DFT results

Q: What does HSE06 give for Ag2Cl6MnRb (#2)?
A: The calculated minimum direct energy gap is 0.20 eV.

Q: What does HSE06 give for CuH4Li2Na (#121)?
A: The calculated minimum direct energy gap is 4.36 eV and the calculated SOC-corrected band gap is 3.20 eV.

Task: estimate the HSE06 result for O2SnSr (#59).
Answer: calculated minimum direct energy gap 1.89 eV, calculated SOC-corrected band gap 1.79 eV and calculated Eg^dir (with SOC) 1.89 eV

Task: estimate the GW (G0W0 from r2SCAN) result for Y(SeO3)F (P21/m).
Answer: calculated minimum direct energy gap 7.16 eV, spectral weight of the quasiparticle peak at the VBM 0.80, QP weight at the CBM 0.84, calculated SOC-corrected band gap 7.02 eV and calculated Eg^dir (with SOC) 7.15 eV

As measured, InTe (tetragonal TlSe-type, I4/mcm) has a band gap of 0.4 eV (77 K, scanning tunnelling spectroscopy).
Task: estimate the r2SCAN+rVV10 result for InTe (P-6m2).
Answer: calculated minimum direct energy gap 0.75 eV and calculated SOC-corrected band gap 0.66 eV

Task: estimate the HSE06 result for Tl2VBr5Cl (I4mm).
Answer: calculated minimum direct energy gap 1.57 eV and calculated SOC-corrected band gap 1.52 eV

Task: estimate the HSE06 result for Fe3MgO13P3 (#11).
Answer: calculated minimum direct energy gap 3.48 eV

Task: estimate the HSE06 result for Cl2CrCs2F4 (#139).
Answer: calculated minimum direct energy gap 2.45 eV

Task: estimate the HSE06 result for C10H12N2O5S (#4).
Answer: calculated minimum direct energy gap 5.04 eV and calculated SOC-corrected band gap 4.93 eV

Task: estimate the HSE06 result for Cl6KNaZr (#163).
Answer: calculated minimum direct energy gap 5.17 eV and calculated SOC-corrected band gap 5.13 eV

Q: What does HSE06 give for AsNb2Ru2Sb (#6)?
A: The calculated minimum direct energy gap is 1.40 eV, the calculated SOC-corrected band gap is 0.94 eV and the calculated Eg^dir (with SOC) is 1.39 eV.

Q: What does r2SCAN+U give for AgCl8NpTl2 (#10)?
A: The calculated minimum direct energy gap is 0.14 eV and the calculated SOC-corrected band gap is 0.00 eV.

Q: What does HSE06 give for Cu3Li3S8Ta2 (#23)?
A: The calculated minimum direct energy gap is 3.19 eV, the calculated SOC-corrected band gap is 3.13 eV and the calculated Eg^dir (with SOC) is 3.17 eV.

Q: What does HSE06 give for KCmMo2O8 (#82)?
A: The calculated minimum direct energy gap is 4.81 eV and the calculated SOC-corrected band gap is 4.21 eV.

Task: estimate the HSE06 result for Cl6CrMgNa (#163).
Answer: calculated minimum direct energy gap 4.11 eV

Task: estimate the GW (G0W0 from r2SCAN) result for Bi3InS6 (R3m).
Answer: calculated minimum direct energy gap 1.53 eV, spectral weight of the quasiparticle peak at the VBM 0.75, QP weight at the CBM 0.79, calculated SOC-corrected band gap 0.93 eV and calculated Eg^dir (with SOC) 0.93 eV

Task: estimate the r2SCAN+rVV10 result for ErKS2 (#166) (remark: 4f levels left out).
Answer: calculated minimum direct energy gap 3.42 eV

Task: estimate the HSE06 result for Al2GeS4 (#66).
Answer: calculated minimum direct energy gap 2.92 eV and calculated SOC-corrected band gap 2.89 eV

Task: estimate the r2SCAN result for MgNp3O12Tl2 (#12).
Answer: calculated minimum direct energy gap 0.62 eV and calculated SOC-corrected band gap 0.40 eV

Q: What does HSE06 give for C18H32CuN2O8P2 (#2)?
A: The calculated minimum direct energy gap is 3.75 eV.

Task: estimate the HSE06 result for CeLi2Se3 (#12).
Answer: calculated minimum direct energy gap 1.90 eV and calculated SOC-corrected band gap 1.74 eV

Task: estimate the HSE06 result for FeLiNbSn (#216).
Answer: calculated minimum direct energy gap 1.77 eV, calculated SOC-corrected band gap 1.16 eV and calculated Eg^dir (with SOC) 1.64 eV

Q: What does r2SCAN+rVV10 give for Sc3PoI7 (P3m1)?
A: The calculated minimum direct energy gap is 1.77 eV and the calculated SOC-corrected band gap is 1.30 eV.

Q: What does r2SCAN+U give for FeO4Se (#62)?
A: The calculated minimum direct energy gap is 2.08 eV.